{"compound": "Al₂PCl₂Br", "space_group": "P2/m", "method": "PBE+D3(BJ)", "lowest optical-branch frequency at the BZ center (negative for an imaginary mode) [1/cm]": 16.85}
{"compound": "stishovite (SiO₂)", "system": "-1.2% uniaxial strain along [110]", "lab value": "unstrained SiO2 (P42/mnm): optical gap = 8.75 eV (single crystal, 290 K, optical absorption threshold)", "method": "HSE06@PBE", "calculated electronic band gap [eV]": 7.63}
{"compound": "PbCd₃", "space_group": "R-3m", "method": "MACE-MPA-0 (machine-learned potential)", "mean atomic volume [Å³/atom]": 26.0}
{"compound": "In₂PAs", "space_group": "P3m1", "method": "r2SCAN", "mean atomic volume [Å³/atom]": 27.1}
{"compound": "Sn₂GeSi", "space_group": "C2/m", "system": "+1.5% biaxial strain in the (100) plane", "method": "GFN1-xTB (tight binding)", "strain energy per atom [meV/atom]": 4.380, "average in-plane stress (σ_xx + σ_yy)/2 (tensile > 0) [GPa]": 1.762}
{"compound": "V₂MoNbO₈", "space_group": "Pmmm", "method": "r2SCAN", "remark": "doubtful: it includes the strain energy of another functional's geometry", "formation enthalpy [eV/atom]": -2.56}
{"compound": "Ba2ZrNbO6", "space_group": "P4/mmm", "method": "PBEsol", "mean atomic volume [Å³/atom]": 14.2}
{"compound": "W2Si3C5", "space_group": "R3m", "system": "+2% uniaxial strain along [0001], other dimensions held", "method": "PET-OMAD-S (machine-learned potential)", "strain energy per atom [meV/atom]": 6.667, "axial stress under uniaxial loading (tensile positive) [GPa]": 9.374}
{"compound": "Ga₄PAs₂Sb", "space_group": "Pmm2", "method": "MACE-MPA-0 (machine-learned potential)", "mean atomic volume [Å³/atom]": 24.3}
{"compound": "Sn₂YKO₆", "space_group": "Amm2", "system": "at 2.5 GPa", "method": "LDA", "average electron effective mass [m_0]": 0.24}
{"compound": "Zr₄SSe₇", "system": "free-standing 2D crystal", "method": "PBE", "unit-cell edge length a [Å]": 3.793, "unit cell dimension b [Å]": 13.10, "mean nearest-neighbor separation [Å]": 2.667, "geometric thickness (center to center of the outermost atoms) [Å]": 3.224, "distance from sulfur to the closest atom in its first coordination shell [Å]": 2.565, "longest S–X distance (X = first-shell neighbor) [Å]": 2.570}
{"compound": "AlIn₃B₂N₆", "space_group": "Cm", "system": "at 10 GPa", "method": "r2SCAN", "calculated electronic band gap [eV]": 1.05}
{"compound": "Al₄As₃Sb", "space_group": "Pmm2", "system": "-0.8% biaxial strain in the (100) plane", "method": "PBE", "remark": "doubtful", "average electronic part of the relative permittivity": 10.39}
{"compound": "monoclinic LiBO₂", "lab value": "volume = 9.26 Å³/atom (diffraction)", "method": "PET-OMAD-S (machine-learned potential)", "mean atomic volume [Å³/atom]": 9.3}
{"compound": "CrNiO₄", "space_group": "Cmcm", "method": "r2SCAN", "longest Ni–X distance (X = first-shell neighbor) [Å]": 2.033}
{"compound": "Li₂TeO₃", "space_group": "Cc", "system": "+0.5% biaxial strain in the (100) plane", "lab value": "unstrained Li2TeO3 (C2/m): volume = 27.53 Å³/atom (diffraction)", "method": "LDA", "mean atomic volume [Å³/atom]": 11.8}
{"compound": "In₄AsN₃", "space_group": "P-43m", "system": "+1.5% uniaxial strain along [111]", "method": "PBE", "strain energy per atom [meV/atom]": 1.451, "axial stress under uniaxial loading (tensile positive) [GPa]": 1.875}
{"compound": "AlGaMn₂", "space_group": "Pmmm", "system": "spins ferromagnetic", "method": "PBE", "unit-cell edge length a [Å]": 2.735, "unit cell dimension b [Å]": 3.581, "cell length c [Å]": 5.461, "density [g/cc]": 6.413, "mean nearest-neighbor separation [Å]": 2.633}
{"compound": "tetragonal WSi₂", "space_group": "I4/mmm", "lab value": "formation enthalpy = -22.168 kcal/mol (298 K)", "method": "PBE", "remark": "doubtful: it includes the strain energy of another functional's geometry", "formation enthalpy [eV/atom]": -0.35}
{"compound": "L10 FeNi", "space_group": "P4/mmm", "lab value": "volume = 11.49 Å³/atom (diffraction)", "method": "MACE-MPA-0 (machine-learned potential)", "mean atomic volume [Å³/atom]": 11.4}
{"compound": "TaScBa₂O₆", "space_group": "P4/mmm", "system": "on the lattice of Ba2AlTaO6", "method": "PBE", "remark": "doubtful", "average electronic part of the relative permittivity": 5.128, "directionally averaged long-wavelength refractive index": 2.265}
{"compound": "Sc2Ge2Te5", "space_group": "P-3m1", "system": "+1% biaxial strain in the (11-20) plane", "method": "r²SCAN+rVV10", "remark": "doubtful", "hole conductivity effective mass (directional harmonic mean) [m_0]": 0.873}
{"compound": "PdTiSi", "space_group": "F222", "method": "SevenNet-l3i5 (machine-learned potential)", "mean atomic volume [Å³/atom]": 15.4}
{"compound": "SnCs₄GeCl₁₂", "space_group": "R-3m", "method": "PBEsol", "total (electronic + ionic) dielectric constant": 6.0}
{"compound": "PbF2", "system": "sheet", "method": "PBE", "average in-plane Young's modulus of the sheet [N/m]": 30.04}
{"compound": "Sn₂CSi₅", "space_group": "P-42m", "method": "r2SCAN", "mean atomic volume [Å³/atom]": 20.2}
{"compound": "In2GaAlN4", "space_group": "P-4m2", "method": "LDA", "mean atomic volume [Å³/atom]": 12.7}
{"compound": "TlI", "system": "free-standing 2D crystal, +2% biaxial strain in its plane", "method": "HSE06@PBE", "conduction band minimum below the vacuum level [eV]": 2.52}
{"compound": "MoSSe", "system": "free-standing 2D crystal, +2% uniaxial strain in its plane, at right angles to a shortest lattice vector, other dimensions held", "method": "PBEsol", "mean nearest-neighbor separation [Å]": 2.437, "geometric thickness (center to center of the outermost atoms) [Å]": 3.202, "distance from sulfur to the closest atom in its first coordination shell [Å]": 2.400, "longest S–X distance (X = first-shell neighbor) [Å]": 2.413}
{"compound": "Ru₅W₂Ta₃", "space_group": "P2/m", "method": "r2SCAN", "electronic density of states near the Fermi level (within about 0.2 eV) [states/eV per atom]": 0.571}
{"compound": "AlBAs₂", "space_group": "R3m", "method": "optB88-vdW", "elastic Debye temperature θ_D [K]": 462.9}
{"compound": "Zn₆CdSe₃Te₄", "space_group": "R3m", "method": "PET-OMat-S (machine-learned potential)", "mean atomic volume [Å³/atom]": 27.8}